Computed values

With HSE06+D3, we obtain for CuAl2AsSe2 in I-4m2 a calculated Eg^dir of 1.93 eV, a calculated band gap including spin-orbit coupling of 1.86 eV, a density ρ of 4.54 g cm⁻³ and a signed distance to the hull of all other phases (positive above) of 17 meV/atom.
Calculations on Ca2Os3B5 in C2 with r2SCAN yield a calculated bandgap energy of 0.00 eV.
Calculations on Zr6FeTe2 in P-62m with r2SCAN yield a site magnetic moment (max.) of 1.83 Bohr magnetons, a μ_0M_s of 0.08 T and a magnitude of the spin polarisation of the Fermi-level density of states of 1 %.
With RPA, on RPBE's structures, we obtain for the (0001) face of Li3Ir2Al3 in R3m (sites: 1) a ΔE_S* (RPA) of -1.99 eV.
With r2SCAN, we obtain for IrPt3Al2 in Pmma a bulk modulus of 244 GPa.
When NaTaO3 (orthorhombic perovskite, Pnma) is measured, the formation enthalpy is -1378 kJ/mol (powder, 298 K, oxide melt solution calorimetry with thermochemical cycle). Calculations on NaTaO3 (sodium tantalate) in R3c with r2SCAN yield a formation energy of -2.90 eV atom⁻¹.
Calculations on the (11-20) face of CoAl3O6 in R3 (spin-restricted) with r2SCAN (remark: may be polar) yield a surface formation energy of 2.35 J m-2.
With r2SCAN+U, we obtain for CaFeO(AsO4) in C2/c a site magnetic moment (max.) of 3.83 Bohr magnetons, a μ_0M_s of 0.00 T and a FM stabilisation energy against the most favourable competing order of -140 meV per magnetic atom.
With HSE06, we obtain for KFeSiO4 in P31c a cell volume per atom of 15.6 Å³ per atom.
Calculations on a N interstitial defect (N_i) in Ni2GeSi in P21/m with r2SCAN (remark: sensitive to the k-mesh) yield a N binding energy (one added atom) of -1.69 eV.
With r2SCAN+rVV10, we obtain for the (211) face of Ag3BiSe4 in I-42m a surface formation energy of 0.35 J m-2.
Calculations on the (111) face of τ-boride Nb2Ni21B6 (spin-restricted) with r2SCAN yield a surface formation energy of 2.44 J m-2.
Calculations on Ni5Rh4 in I4/mmm with r2SCAN yield a density ρ of 10.63 g cm⁻³, a signed distance to the hull of all other phases (positive above) of 29 meV/atom, an energy of cohesion of 4.98 eV atom⁻¹ and a density of states at the Fermi energy of 0.90 per eV per atom.
With r2SCAN, we obtain for Zn3AuGaS5 in P1 a net magnetization of 0.00 μB per atom.
With an optimally tuned hybrid with spin-orbit coupling, we obtain for Ag2GaAlS4 in I-4 a calculated bandgap energy of 3.25 eV.
Calculations on BaNd2S4 in Pnma with G₀W₀@r2SCAN (remark: 4f levels left out) yield a min. Eg^dir (G0W0, r2SCAN start) of 3.04 eV and an energy of the minimum direct gap above Eg in r²SCAN-based G₀W₀ of 0.00 eV.
With r2SCAN+rVV10, we obtain for the (021) face of Ag6AuSn in Pmm2 a surface formation energy of 1.08 J m-2.
Calculations on a N interstitial defect (N_i) in ZnGa in Cmcm with r2SCAN yield a N binding energy (one added atom) of -0.73 eV, a ΔV on adding one N atom of 13.9 Å3 and a net spin moment change of the simulation cell after inserting one nitrogen atom of 0.00 Bohr magnetons.
With r2SCAN, we obtain for a S interstitial defect (S_i) in W7Mo in R-3m a S binding energy (one added atom) of -5.28 eV, a ΔV on adding one S atom of 18.5 Å3 and a net spin moment change of the simulation cell after inserting one sulfur atom of 0.00 Bohr magnetons.
With HSE06, we obtain for MgB2C2 in Pnnm a calculated Eg^dir of 2.61 eV.
Calculations on the (11-21) face of WFe2 in P63/mmc with r2SCAN yield a surface formation energy of 2.98 J m-2.
With rev-vdW-DF2, we obtain for Y8C3O in R-3m a net magnetization of 0.00 μB per atom.
With r2SCAN, we obtain for the (20-1) surface of Sc2InS4 in C2/m a valence band maximum below the vacuum level of 5.58 eV.
Calculations on the (001) surface of PbZrO4 in I41/a with G₀W₀@r2SCAN, with the vacuum from r2SCAN yield a depth of the G0W0 conduction band minimum below the vacuum level at the most stable surface of 5.18 eV and an ionisation energy of the most stable surface (G₀W₀) of 8.21 eV.
With r2SCAN, we obtain for a neutral vacant Y site (Va_Y) in Y2In in Pnma a vacancy-induced change in total magnetic moment of -1.75 Bohr magnetons.
Experimentally, BiFeO3 (R3c) has a saturation magnetisation of 0.0146 T (nanostructure, 300 K, weak ferromagnetism, nanocrystalline film, from hysteresis loop). Experimentally, BiFeO3 (R3c) has an ordered moment of 3.9 μB (for Fe, give or take 0.2, including the spin that spreads onto neighbouring oxygen, at 5 K, by inelastic neutron scattering, on a single crystal). Calculations on orthorhombic bismuth ferrite with HSE06 yield a site magnetic moment (max.) of 4.00 Bohr magnetons, a μ_0M_s of 0.00 T and a FM stabilisation energy against the most favourable competing order of -179 meV per magnetic atom.
Calculations on Fe3Co4Ga in P4/mmm with r2SCAN yield a bulk modulus of 205 GPa.
With r2SCANh, we obtain for MnGe23O48 in C2 a calculated bandgap energy of 2.62 eV.
With r2SCAN+rVV10, we obtain for a Rb interstitial defect (Rb_i) in MgHg2Cd2Te5 in I-4m2 (remark: may include the filling of a band, with the framework broken) a Rb binding energy (one added atom) of 0.35 eV.
Calculations on the (001) surface of Y2Pt4AlSi3 in P-4m2 with RPBE yield an energy of carbon adsorption with the revised Perdew–Burke–Ernzerhof (RPBE) functional of 2.72 eV, an energy of oxygen adsorption with the revised Perdew–Burke–Ernzerhof (RPBE) functional of -1.78 eV and a carbon adsorption energy minus oxygen adsorption energy calculated with the RPBE functional of 4.51 eV.
Calculations on Sr7Cu8GeO16 in I4mm with r2SCAN+U yield a cell volume per atom of 13.3 Å³ per atom.
Calculations on BaYCuTe3 in Cmcm with r2SCAN+rVV10 (remark: another defect is cheaper) yield an energy cost of the most favourable interchange of two atoms of different species of 2.08 eV.